Simulation summary

With GGA-PBEsol, we obtain for Ca4Rh2NiPdZn2 (space group Cm) a bulk elastic modulus of 76 GPa.
Calculations on HfYB$_4$ (space group #191) with r2SCAN meta-GGA yield an E$_f$ of -0.87 eV/atom.
Calculations on IrLiRb$_2$I$_6$ (space group #164) with r2SCAN meta-GGA yield an E$_f$ of -1.17 eV/atom.
Calculations on TaFe2Rh (space group I4/mmm) with vdW-DF-cx+SOC yield a N(E) within ~0.2 eV of E$_F$ of 1.041 states/eV per atom, a largest atomic spin magnetic moment of 2.147 μ_B and a maximum on-site orbital magnetic moment (absolute value) of 0.055 μ_B.
Calculations on GaCuNi$_2$ (space group #123) ([110]–[001] shear strain: +2.25%) with HSE06 hybrid DFT (remark: without LO-TO splitting) yield a maximum zone-center phonon frequency (no LO-TO splitting) of 275 cm⁻¹.
Calculations on Ni$_6$TaSi$_4$ (space group #187) with r2SCAN meta-GGA yield a mass density of 8.325 g/cm³, an average distance from each atom to its closest neighbor of 2.279 Å, a unit-cell parameter a of 6.516 Å, a c-axis length of 3.502 Å and an average distance from the Ta site to its 12 nearest neighbors of 2.813 Å.
As measured, unstrained TaRh3 (Pm-3m) has a volume of 14.38 Å³/atom (diffraction). Calculations on L12 TaRh3 (space group Pm-3m) (-1.2% uniaxial strain along [001]) with r2SCAN meta-GGA yield a V/N of 14.4 Å^3/atom.
Measurements on unstrained SrFeO3 (Pm-3m) find a saturation moment per atom of 0.7 μB (in a saturating field, 4 K, pulsed-field magnetization along [111]). Calculations on cubic perovskite strontium ferrate(IV) (space group #221) ([001] axis strained uniaxially by +3%) with r²SCAN+SOC yield a magnetic moment of 0.79 Bohr magnetons per atom.
With HSE06 hybrid DFT, we obtain for Al$_3$PtLa (space group #107) an elastic stiffness coefficient c$_{33}$ of 163.7 GPa, an elastic stiffness coefficient c$_{44}$ of 52.24 GPa, a Poisson's ratio from the Hill-averaged bulk and shear moduli of 0.282, a speed of sound (longitudinal, polycrystalline) of 4.923 km s⁻¹, a polycrystalline transverse sound velocity of 2.714 km s⁻¹ and a Debye temperature derived from elastic moduli of 329.7 K.
With GGA-PBEsol, we obtain for Mg$_4$SSe$_2$Te (space group #115) ([110] axis strained uniaxially by +0.8%) a calculated smallest direct gap of 2.055 eV.
Calculations on Mg2ScNbO6 (space group C2/m) with HSE06 hybrid DFT yield a calculated smallest direct gap of 4.138 eV.
Calculations on PbZnCs$_2$Cl$_6$ (space group #225) with GGA-PBEsol yield an E$_f$ of -1.56 eV/atom.
Calculations on GaRhCa (space group #129) with HSE06 hybrid DFT yield a bulk elastic modulus of 56 GPa.
Calculations on Cu$_6$Ir$_2$HgMg$_3$ (space group #160) with r2SCAN meta-GGA yield a V/N of 14.6 Å^3/atom.
With DFT-LDA, we obtain for SnAgAuBaGe (space group #5) (remark: doubtful: it includes the strain energy of another functional's geometry) an energy relative to the composition-weighted average of BaAuAgGe$_2$ and BaAuAgSn$_2$ in their I-4m2 forms of 6.370 meV/atom.
Calculations on W$_2$Ca$_3$P$_6$ (space group #139) with LAK yield a N(E) within ~0.4 eV of E$_F$ of 0.463 states/eV per atom.
Calculations on CsBaCO3F (space group P-6m2) with GGA-PBEsol yield a calculated smallest direct gap of 4.308 eV.
With MACE-MPA-0 (machine-learned potential), we obtain for Y2NiCuC (space group P4/mmm) a V/N of 17.8 Å^3/atom.
With GGA-PBEsol, we obtain for Cu$_2$SrBaAs$_2$ (space group #164) (at the lattice parameters of BaSrPt$_2$As$_2$) (remark: doubtful) a room-temperature resistivity of 86.1 μΩ·cm.
Calculations on W$_2$GeC (space group #194) with HSE06 hybrid DFT yield a N(E) within ~0.2 eV of E$_F$ of 0.368 states/eV per atom, a modulus of rigidity (Hill average) of 91.02 GPa, an E$_{VRH}$ of 244.8 GPa, an elastic stiffness coefficient c$_{11}$ of 354.6 GPa, an elastic stiffness coefficient c$_{12}$ of 185.6 GPa and an elastic stiffness coefficient c$_{13}$ of 231.4 GPa.
With PET-MAD-S 1.6 (machine-learned potential), we obtain for ScNb2Mo (space group Immm) an E$_f$ of 0.03 eV/atom.
With r2SCAN meta-GGA, we obtain for IrCr$_7$ (space group #139) (remark: doubtful) a unit-cell parameter a of 4.180 Å, a c-axis length of 12.14 Å, a mass density of 8.706 g/cm³ and an average distance from each atom to its closest neighbor of 2.564 Å.
Calculations on SrGeF$_6$ (strontium hexafluorogermanate) (space group #225) (under biaxial strain of +1.2% in the (111) plane) with r2SCAN meta-GGA yield a strain energy per atom of 0.571 meV/atom and a half-trace of the in-plane stress tensor (compression negative) of 0.411 GPa.
Calculations on CdZn$_2$Mg$_2$O$_5$ (space group #8) with MS-PBEl yield a conduction-band effective mass of 0.24 m0.
With GGA-PBEsol, we obtain for NbCu$_3$S$_3$Se (space group #160) a bulk elastic modulus of 45 GPa.
In the lab, SnSe2 (P-3m1) shows a volume of 25.73 Å³/atom (diffraction). Calculations on SnSe$_2$ (stannic selenide) (space group #227) with rev-vdW-DF2 yield a V/N of 27.0 Å^3/atom.
Calculations on RbMgInBr6 (space group P312) with GGA-PBEsol yield an E$_f$ of -1.42 eV/atom.
Calculations on ordered Sr$_{0.5}$Ca$_{0.5}$O (space group #141) ([110] axis strained uniaxially by -3%) with rigid-ion Morse (force field) yield a strain energy per atom of 4.698 meV/atom and a uniaxial stress (+ tensile, − compressive) of -3.264 GPa.
With HSEsol, we obtain for TiInSeS (space group R3m) (on the lattice of ZrInSeS) a calculated VBM–CBM gap of 0.00 eV.
Calculations on InAgAuPd (space group #119) (under biaxial strain of -2.4% in the (100) plane) with SevenNet-0 (machine-learned potential) yield a lowest optical-branch frequency at the BZ center (negative for an imaginary mode) of 71.40 cm⁻¹.
With r2SCAN meta-GGA, we obtain for Ru$_2$W$_2$V$_3$Ta$_5$ (space group #107) a mass density of 14.37 g/cm³, an average distance from each atom to its closest neighbor of 2.699 Å, a unit-cell parameter a of 4.434 Å, a c-axis length of 19.13 Å, a mean bond length at the Ta site for 14-fold coordination of 2.922 Å and a mean bond length at the V site for 14-fold coordination of 2.903 Å.
With MACE-MPA-0 (machine-learned potential), we obtain for HfLi$_3$NaS$_4$ (space group #215) a modulus of rigidity (Hill average) of 14.79 GPa, an E$_{VRH}$ of 36.96 GPa, an elastic stiffness coefficient c$_{11}$ of 51.80 GPa, an elastic stiffness coefficient c$_{12}$ of 11.05 GPa, an elastic stiffness coefficient c$_{44}$ of 11.90 GPa and a highest zone-center phonon frequency of the computed cell of 404.0 cm⁻¹.